Calculated properties

With r2SCAN+rVV10, we obtain for LiMn2Zn2P3 (space group P3m1) a mean atomic volume of 17.5 Å3/atom.

With r²SCAN, we obtain for PdErB₄ (space group I4/mmm) a mean atomic volume of 10.8 Å3/atom.

Calculations on AlZnLa₂I (space group P6₃mc) with GGA-PBE yield a mean atomic volume of 29.3 Å3/atom.

With r²SCAN, we obtain for GaBe₃Mn₂ (space group R3̄m) a mean atomic volume of 10.8 Å3/atom.

With r2SCAN+U, we obtain for VCdF₄ (space group Cmmm) a mean atomic volume of 13.9 Å3/atom.

Calculations on barium diselenide (BaSe₂) (space group C2/c) with GGA-PBE yield a mean atomic volume of 33.9 Å3/atom. When it is measured, the volume is 33.10 Å³/atom (diffraction).

With r²SCAN, we obtain for Co₄FeZr₃ (space group Im3̄m) a mean atomic volume of 15.2 Å3/atom.

With r2SCAN+rVV10, we obtain for FeCaCsTe₃ (space group Cmcm) a mean atomic volume of 36.5 Å3/atom.

Calculations on magnesium tetrahydroaluminate (MgAl₂H₈) (space group P2) with vdW-DF-cx yield a mean atomic volume of 9.3 Å3/atom.

Calculations on lithium chloride (LiCl) (space group Pm3̄n) with GGA-PBE yield a mean atomic volume of 26.0 Å3/atom. In experiments on LiCl (Fm-3m), the volume is 17.00 Å³/atom (diffraction).

With GGA-PBE, we obtain for Co₃Mn₂Sb₂ (space group R3m) a mean atomic volume of 14.7 Å3/atom.

With r²SCAN, we obtain for RuNiSr₂O₆ (space group I4/m) a mean atomic volume of 11.8 Å3/atom.

Calculations on CuFe3O6 (space group R3) with r2SCAN+U yield a mean atomic volume of 10.0 Å3/atom.

Calculations on VPO₄Cl (space group C2/c) with r2SCAN+U yield a mean atomic volume of 13.7 Å3/atom.

Calculations on BiMn₂Ba₂Sb₃ (space group Imm2) with r2SCAN+rVV10 yield a mean atomic volume of 31.1 Å3/atom.

Calculations on InCa₄Br₂Cl (space group I4/mmm) with r2SCAN+rVV10 yield a mean atomic volume of 28.7 Å3/atom.

Calculations on tantalum oxynitride (TaON) (space group Pmn2₁) with r²SCAN yield a mean atomic volume of 10.4 Å3/atom. Measurements on TaON (P21/c) find a volume of 10.76 Å³/atom (diffraction).

Calculations on RuTa (space group P2/m) with GGA-PBE yield a mean atomic volume of 16.0 Å3/atom. In experiments on RuTa (P4/mmm), the volume is 15.37 Å³/atom (diffraction).

Calculations on PrAgBi2 (space group P4/nmm) with r²SCAN yield a mean atomic volume of 27.9 Å3/atom.

Calculations on uranium nitride bromide (UNBr) (space group I4/mmm) with r2SCAN+rVV10 yield a mean atomic volume of 23.6 Å3/atom. Experimentally, UNBr (P4/nmm) has a volume of 20.61 Å³/atom (diffraction).

Calculations on Cr₄Zr₃Ge₄ (space group I4/mmm) with GGA-PBEsol yield a mean atomic volume of 15.8 Å3/atom.

With r²SCAN, we obtain for BiF3 (space group Pnma) a mean atomic volume of 13.9 Å3/atom. As measured, BiF3 (Fm-3m) has a volume of 12.10 Å³/atom (295 K, diffraction).

With r²SCAN, we obtain for Cu₄NaAs₂ (space group R3̄m) a mean atomic volume of 16.2 Å3/atom.

With HSE, we obtain for InSiTe₃ (space group R3̄) a mean atomic volume of 34.1 Å3/atom.